DFT results

At the HSE06+D3 level, mercurous fluoride in I4/mmm shows an atomic volume of 18.5 Å³/atom. In the lab, HgF (I4/mmm) shows a volume of 18.25 Å³/atom (diffraction).